DFT results

compound & space group & system & method & remark & result & measured \\
\hline
TiNbRu2 & P4/mmm & - & MACE-MPA-0 (machine-learned potential) & - & elastic constant C$_{44}$ 57.52 GPa & - \\
RuCo$_2$Si$_6$ & P-3m1 & ε$_{biax}$ = +1% in the (11-20) plane & DFT-LDA & - & V/N 13.1 Å³/atom & - \\
Ti$_2$Cr$_2$AlN$_3$ & P6$_3$mc & ε$_{biax}$ = -1.5% in the (0001) plane & DFT (PBE) & - & V/N 10.6 Å³/atom & - \\
antifluorite Rb2Se & Fm-3m & at 1 GPa & DFT (PBEsol) & - & V/N 39.6 Å³/atom & Rb2Se (Fm-3m) at ambient pressure: volume 42.97 Å³/atom (diffraction) \\
WBiI & P-6m2 & at 2 GPa & rev-vdW-DF2 & - & V/N 24.5 Å³/atom & - \\
PbS & - & ultrathin sheet, using the PbSe cell parameters & DFT (PBEsol) & - & electron affinity 3.19 eV & - \\
CuAu-I-type GaSb$_{0.5}$As$_{0.5}$ & - & - & DFT (PBE) & - & lowest optical phonon frequency at Γ (imaginary shown as negative) 61.01 cm^-1 & - \\
Ta2Mo & P-3m1 & - & DFT (PBEsol) & - & V/N 16.8 Å³/atom & - \\
MnRh$_2$Sn & Fm-3m & using the MnRh$_2$Ge cell parameters & DFT (PBE) & - & N(E) within ~0.2 eV of E$_F$ 0.488 states/eV per atom; average Fermi velocity 4.219 10⁵ m/s; spin polarization near the Fermi level -3.95 %; largest on-site spin moment 3.611 μ_B & - \\
LiFe$_6$Ga$_4$ & R-3m & - & PW91 & - & N(E) within ~0.4 eV of E$_F$ 0.575 states/eV per atom; spin polarization near the Fermi level -33.09 %; largest on-site spin moment 1.998 μ_B & - \\
Eu2HgIn & Fm-3m & - & DFT (PBEsol) & doubtful & N(E) within ~0.2 eV of E$_F$ 1.304 states/eV per atom; spin polarization near the Fermi level 44.56 % & - \\
ordered Mo$_{0.75}$W$_{0.25}$Te$_2$ & Imm2 & (010) biaxial strain, ε$_∥$ = +2%, ε$_⊥$ = 0 & rev-vdW-DF2 & doubtful & average electron effective mass 0.80 m0 & - \\
YSc$_2$AlN$_4$ & C2 & - & DFT (PBEsol) & - & calculated density 4.781 g/cm³; avg. NN distance r$_{NN}$ 2.153 angstrom; unit cell dimension a 6.325 angstrom; lattice constant b 12.64 angstrom; lattice parameter c 5.537 angstrom; β angle of the conventional unit cell 124.7 degrees & - \\
WTi & Imma & using the WMo cell parameters & DFT (PBE) & - & N(E) within ~0.2 eV of E$_F$ 1.164 states/eV per atom; average Fermi velocity 3.487 10⁵ m/s; direction-averaged ω$_p$ 5.380 eV; bulk resistivity × MFP, directional mean 7.276 10⁻¹⁶ Ω m² & - \\
PbZnTe$_2$ & P-6m2 & at 1.5 GPa & PBE+D3(BJ) & - & unit cell dimension a 4.262 angstrom; lattice parameter c 17.21 angstrom; calculated density 6.473 g/cm³; avg. NN distance r$_{NN}$ 2.775 angstrom; shortest bond length from Zn to its first coordination sphere 2.556 angstrom; longest Zn bond length in the first coordination shell 2.556 angstrom & - \\
Pb$_3$N$_2$P$_2$ & Pm & - & MACE-MPA-0 (machine-learned potential) & doubtful: it relaxed to a cell whose proportions differ from the given one's by over 8% & E$_{form}$ 0.62 eV per atom & - \\